Au substituting for Ru in GdRu2Si2 (I4/mmm) (25% Au) was studied in LDA (VWN), where its density of electronic states g(E) within roughly 0.4 eV on either side of the Fermi level equals 0.625 states/eV per atom, its DOS spin polarization near E_F equals -19.12 %, its total spin moment per cell equals 14 μB and its highest spin magnetic moment among all atomic sites equals 6.919 μB.

Within GGA-PBE, a (010) slab of Pb6SSe2Te3 (C2/m, #12) (19.9 Å thick film) is found to have an ionization potential of 4.6 eV.

Within GGA-PBE, neutral antisite Ta on the B sublattice (Ta_B) (site 2 of 2) in B2TaNbO8 (I-4m2, #119) (calculated in a cell of 48 atoms) is found to have a calculated largest spacing between adjacent energy levels near the Fermi level of 2.804 eV and a calculated energy separation between the highest filled and lowest empty states of 0.000 eV.

A La-for-Mg substitution (La_Mg) in MgZn3O4 (Amm2, #38) (site fraction 1/4) was studied in GGA-PBEsol, where its cell length a equals 3.336 Å, its cell parameter along the b axis equals 7.800 Å, its c-axis length equals 7.939 Å, its average distance from the impurity site to the 4 nearest atoms equals 2.265 Å and its relative change in mean atomic volume equals 4.247 %.

Neutral antisite Ge on the Cd sublattice (Ge_Cd) in tetragonal Cu2CdGeSe4 (calculated in a cell of 32 atoms) was studied in r²SCAN, where its average outward displacement of the defect's nearest neighbors equals 0.046 Å and its maximum host-atom displacement Δr_max equals 0.047 Å.

Within GGA-PBEsol, the neutral Mg vacancy (V_Mg) (site 2 of 2) in Mg2CdZn3O6 (R3, #146) (calculated in a cell of 24 atoms) is found to have a total spin moment per cell of 1.997 μB and a highest spin magnetic moment among all atomic sites of 0.335 μB.

Within r²SCAN, the (001) surface of TiGeSi (P2/c) (8.6 Å film) is found to have a calculated bandgap of 0.0 eV.

A (001) slab of rock-salt NaF (9.0 Å thick film) was studied in HSE06@PBE, where its calculated lowest direct bandgap equals 7.831 eV. As measured, bulk NaF (Fm-3m) has a band gap of 11.5 eV.

Within GGA-PBEsol, Al6As2PSb3 (Cm, #8) is found to have a harmonic mean of the directional hole effective masses of 0.205 m_0, an arithmetic mean of the Voigt and Reuss shear moduli of 33.60 GPa, a VRH Young's modulus of 85.46 GPa, an ω_max(Γ) of the simulation cell of 396.9 cm⁻¹ and an alloy formation enthalpy from the R3m parent compounds Al2AsSb and Al2PSb of -0.532 meV per atom.

Within GGA-PBEsol, PdCoPt3Ni3 (P-4m2, #115) is found to have a cell length a of 3.717 Å and a c-axis length of 7.412 Å.

Within optB88-vdW, YInGa2Al2N6 (Cm, #8) is found to have a harmonic mean of the directional hole effective masses of 1.299 m_0.

A Bi-for-Mo substitution (Bi_Mo) in LiMoC2 (R-3m, #166) (site fraction 1/7) was studied in r²SCAN, where its average distance from the impurity site to the 6 nearest atoms equals 2.377 Å.

A sheet of PbBr2 (Pnma) (1 layer) was studied in rev-vdW-DF2 (remark: doubtful), where its harmonic mean of the directional hole effective masses equals 2.127 m_0.

SnGe (P3m1, #156) was studied in LDA (remark: doubtful), where its density of electronic states g(E) within roughly 0.4 eV on either side of the Fermi level equals 0.056 states/eV per atom.

Within HSE, a (001) slab of CdCl2 (Pnnm, #58) (9.7 Å thick film) is found to have a calculated bandgap of 3.6 eV. In the lab, bulk CdCl2 (R-3m) shows a band gap of 6.4 eV (single crystal, near-normal-incidence reflectance).

Within MACE-MPA-0 (machine-learned potential), Sn2Si6C7Ge (P3m1, #156) is found to have a bulk modulus of 149 GPa.

SrCa3Zn2W2O12 (P1, #1) was studied in vdW-DF-C09, where its cell volume per atom equals 12 A^3/atom.

Within LDA, the neutral Al vacancy (V_Al) in theta-Al2Cu (I4/mcm, #140) (calculated in a cell of 24 atoms) is found to have a density of electronic states g(E) within roughly 0.4 eV on either side of the Fermi level of 0.376 states/eV per atom.

OsRu3P8 (C2/m, #12) was studied in GGA-PBEsol (remark: doubtful), where its total (electronic + ionic) dielectric constant equals 31.

A B-for-C substitution (B_C) (next to 4 Hf and 2 Ta) in HfTa2C3 (I4/mmm, #139) (site fraction 1/15) was studied in r2SCAN+D3(BJ), where its density of electronic states g(E) within roughly 0.4 eV on either side of the Fermi level equals 0.277 states/eV per atom.

A (11-20) slab of Cd3SeTe2 (P3m1, #156) (9.2 Å thick film) was studied in MACE-MPA-0 (machine-learned potential), where its surface formation energy equals 0.2 J/m2.

O substituting for N in rock-salt TiN (Fm-3m) (1 in 16) was studied in PBE+U, where its density of electronic states g(E) within roughly 0.4 eV on either side of the Fermi level equals 0.386 states/eV per atom.

A (100) slab of ZrSiS (P4/nmm, #129) (8.8 Å thick film) was studied in r²SCAN, where its work function Φ equals 4.6 eV.

Within PBEsol+D3, SnGe4SiN8 (Pm, #6) (remark: doubtful: it includes the strain energy of another functional's geometry) is found to have a formation energy per atom of -0.2 eV per atom.

A (100) slab of AlB2N2P (Imm2, #44) (5.1 Å thick film) was studied in r²SCAN, where its calculated bandgap equals 1.0 eV.

Within GFN1-xTB (tight binding), InP is found to have an arithmetic mean of the Voigt and Reuss shear moduli of 24.67 GPa, a VRH Young's modulus of 66.04 GPa, a second-order elastic constant C11 of 90.26 GPa, a second-order elastic constant C12 of 56.96 GPa, a second-order elastic constant C44 of 32.12 GPa and a Poisson's ratio (Hill) of 0.338. Experimentally, it has a shear modulus of 34.3 GPa (isotropic average of measured elastic constants), a Young's modulus of 93.8 GPa (zincblende, isotropic polycrystal average), a C11 of 101.1 GPa, a C12 of 57.6 GPa (cubic ZnS structure), a C44 of 46 GPa (single crystal, 298 K) and a Poisson's ratio of 0.292 (isotropic average of measured elastic constants).

Within PW91, a (111) slab of L12 Pt3Zn (Pm-3m, #221) (6.7 Å thick film) is found to have a density of electronic states g(E) within roughly 0.2 eV on either side of the Fermi level of 0.969 states/eV per atom.

Within GGA-PBE, the neutral Ag vacancy (V_Ag) in BaAg2Se2 (I4/mmm, #139) (25-atom simulation cell, with respect to the elemental phases) is found to have a formation energy E_f of 0.6 eV.

The (100) surface of Sr2TiSnO6 (I4/m) (8.5 Å film) was studied in r²SCAN, where its surface formation energy equals 1.3 J/m2.

MnFeNi (P3m1, #156) was studied in GGA-PBE, where its density of electronic states g(E) within roughly 0.2 eV on either side of the Fermi level equals 1.278 states/eV per atom and its average Fermi velocity equals 2.801 10⁵ m/s.

A neutral Ge vacancy (site 3 of 7) in Ge7Si (P3m1) (32-atom cell, Si-rich) was studied in MACE-MPA-0 (machine-learned potential), where its formation energy E_f equals 2.2 eV.

Bi4SeS5 (P21/m, #11) was studied in r²SCAN, where its ω_max(Γ) of the simulation cell equals 298.4 cm⁻¹ and its alloy formation enthalpy from the Pnma parent compounds Bi2Se3 and Bi2S3 equals 1.198 meV per atom.